AM05 gives Ti3Ru intermetallic (Fm-3m) a mean atomic volume of 14.9 A^3/atom.
SevenNet-0 (machine-learned potential) predicts that Nb6WPd intermetallic (I4/mmm) has a mean atomic volume of 17.6 A^3/atom.
PET-OMAD-S (machine-learned potential) gives Ga4BSbAs4 (Imm2) a mean atomic volume of 21.7 A^3/atom.
PBEsol predicts that CsRbRhCl4Br2 (I-4m2) has a mean atomic volume of 28.6 A^3/atom.
PET-OMat-S (machine-learned potential) gives Sr2Ag2MnO2Se2 (I4/mmm) a mean atomic volume of 19.3 A^3/atom.
PBEsol gives V3Cr3Ge2 (R32) a mean atomic volume of 12.2 A^3/atom.
r2SCAN+rVV10 gives C4H5BrClN3 (P-1) a mean atomic volume of 11.6 A^3/atom. When it is measured, the volume is 11.97 Å³/atom (158 K, diffraction).
r²SCAN gives calcium lanthanum niobium oxide (CaLa2Nb2O9) (I4/mmm) a mean atomic volume of 13.8 A^3/atom.
r²SCAN predicts that Cu2CdSiSe2Te2 (C2) has a mean atomic volume of 25.1 A^3/atom.
PBEsol predicts that Ga6AlP6As (R3m) has a mean atomic volume of 20.5 A^3/atom.
HSE06 gives Y2TaNbN4O2 (Pm) a mean atomic volume of 12.9 A^3/atom.
HSE06 gives rubidium lithium zirconium telluride (Rb2Li2ZrTe4) (C222) a mean atomic volume of 36.6 A^3/atom.
PET-OMat-S (machine-learned potential) gives Ti2NbMn3 intermetallic (P4/mmm) (uniaxially strained by -1.5% along [001]) a mean atomic volume of 13.6 A^3/atom.
HSE06 predicts that AlAsO4 (C2221) has a mean atomic volume of 16.1 A^3/atom. As measured, AlAsO4 (P3121) has a volume of 13.68 Å³/atom (diffraction).
optB88-vdW gives ReSTe (P63mc) a mean atomic volume of 21.6 A^3/atom. Experiment gives ReSTe (F-43m) a volume of 21.11 Å³/atom (296 K, diffraction).
PET-MAD-S 1.6 (machine-learned potential) predicts that Nb3Al2 intermetallic (P4/mbm) (under an applied pressure of 10 GPa) has a mean atomic volume of 16.1 A^3/atom.